First-principles data

Ta3CB2 (Amm2) / DFT-r2SCAN / D(E) averaged from about 0.4 eV below to about 0.4 eV above E$_{F}$ 0.360 states/eV per atom
Pt10HgPbSi2 (Pmmm), -1.5% biaxial strain in the (100) plane, other dimensions held / DFT (LDA) / D(E) averaged from about 0.4 eV below to about 0.4 eV above E$_{F}$ 0.425 states/eV per atom
W3MoTe8 (Pm), at 8 GPa / PBE+D3(BJ) / D(E) averaged from about 0.4 eV below to about 0.4 eV above E$_{F}$ 0.309 states/eV per atom
WCu$_{5}$ (No. 167) / DFT-PBE / D(E) averaged from about 0.4 eV below to about 0.4 eV above E$_{F}$ 0.705 states/eV per atom
CrVO4-type PVO$_{4}$, -2.25% biaxial strain in (001), no Poisson relaxation / DFT-PBEsol / D(E) averaged from about 0.4 eV below to about 0.4 eV above E$_{F}$ 0.447 states/eV per atom / spin polarisation near the Fermi level 99.98 % / largest local magnetic moment (spin contribution) 1.866 μB / strain energy 11.71 meV/atom / mean in-plane normal stress in the tension-positive convention -7.721 GPa; vs expt.: unstrained PVO4 (Cmcm): ordered moment = 0.8 μB (for V, 2 K, neutron powder diffraction)
Mn5Si3-type Mo$_{5}$Si$_{3}$, -3% [0001] uniaxial strain, lateral dimensions fixed / DFT-r2SCAN / D(E) averaged from about 0.4 eV below to about 0.4 eV above E$_{F}$ 0.732 states/eV per atom / strain energy 19.31 meV/atom / σ$_{uniaxial}$ (tensile > 0) -14.45 GPa
Pt$_{2}$NiAg$_{2}$Cu$_{7}$ (No. 25), +2% (001) biaxial strain / DFT (LDA) / D(E) averaged from about 0.4 eV below to about 0.4 eV above E$_{F}$ 0.452 states/eV per atom / strain energy 4.310 meV/atom / mean in-plane normal stress in the tension-positive convention 2.587 GPa
Nb3Ru2Al7 (Fmmm) / DFT-PBEsol / D(E) averaged from about 0.4 eV below to about 0.4 eV above E$_{F}$ 0.693 states/eV per atom
Bi5SbSe6 (P3m1), on the lattice of Bi5SbTe6 / PBE+D3(BJ) / D(E) averaged from about 0.4 eV below to about 0.4 eV above E$_{F}$ 0.138 states/eV per atom
HfMoN2 (P-3m1), P-3m1 order with 8% unlike pairs / SCAN / D(E) averaged from about 0.4 eV below to about 0.4 eV above E$_{F}$ 0.399 states/eV per atom
ordered Ta$_{0.5}$Nb$_{0.5}$N (No. 59) / DFT-PBEsol / D(E) averaged from about 0.4 eV below to about 0.4 eV above E$_{F}$ 0.183 states/eV per atom / relative energy vs. Pmma ordering -0.463 meV/atom
Fe (No. 225), opposite spins on successive (001) layers / DFT-PBEsol / D(E) averaged from about 0.4 eV below to about 0.4 eV above E$_{F}$ 1.317 states/eV per atom / total energy with respect to the ferromagnetically initialised solution -33.89 meV per Fe atom
Mo$_{3}$SnS$_{8}$ (No. 187) / rev-vdW-DF2 / D(E) averaged from about 0.4 eV below to about 0.4 eV above E$_{F}$ 0.109 states/eV per atom
SnTeSe (No. 8) / DFT-PBEsol / D(E) averaged from about 0.4 eV below to about 0.4 eV above E$_{F}$ 0.416 states/eV per atom
La$_{5}$Sn$_{3}$ (No. 193) / revPBE / D(E) averaged from about 0.4 eV below to about 0.4 eV above E$_{F}$ 1.085 states/eV per atom
BaMoP2O8 (P-3m1) / DFT-PBE / D(E) averaged from about 0.4 eV below to about 0.4 eV above E$_{F}$ 0.216 states/eV per atom / spin polarisation near the Fermi level 98.01 % / largest local magnetic moment (spin contribution) 1.623 μB; vs expt.: BaMoP2O8 (monoclinic yavapaiite-type, C2/m): ordered moment = 1.42 μB (for Mo, 1.5 K, neutron powder diffraction)
Ru$_{3}$MnO$_{8}$ (No. 12) / DFT-PBEsol / D(E) averaged from about 0.4 eV below to about 0.4 eV above E$_{F}$ 0.615 states/eV per atom / spin polarisation near the Fermi level 4.98 % / largest local magnetic moment (spin contribution) 2.475 μB
Ga (Cmce) / DFT-PBEsol / D(E) averaged from about 0.4 eV below to about 0.4 eV above E$_{F}$ 0.219 states/eV per atom
Ge$_{2}$BiSb$_{3}$Te$_{8}$ (No. 160) / DFT-PBE / D(E) averaged from about 0.4 eV below to about 0.4 eV above E$_{F}$ 0.408 states/eV per atom
CdTe$_{5}$ (No. 53), +1% [010] uniaxial strain, lateral dimensions fixed / r2SCAN+D3(BJ)-ATM / D(E) averaged from about 0.4 eV below to about 0.4 eV above E$_{F}$ 0.482 states/eV per atom
WZrTi$_{2}$Si$_{8}$ (No. 38) / DFT (LDA) / D(E) averaged from about 0.4 eV below to about 0.4 eV above E$_{F}$ 0.410 states/eV per atom
CaMg$_{14}$W (No. 187) / DFT-PBEsol / D(E) averaged from about 0.4 eV below to about 0.4 eV above E$_{F}$ 0.617 states/eV per atom
HfMoWTiO8 (Pmmm), +2% biaxial strain in the (100) plane / LAK (remark: doubtful: the average over energy may be far from the value at the Fermi level itself, and can even change the other way) / D(E) averaged from about 0.4 eV below to about 0.4 eV above E$_{F}$ 0.318 states/eV per atom
Nb$_{4}$WSi (No. 124), in the unit cell of Nb$_{4}$FeSi / DFT (LDA) / D(E) averaged from about 0.4 eV below to about 0.4 eV above E$_{F}$ 0.961 states/eV per atom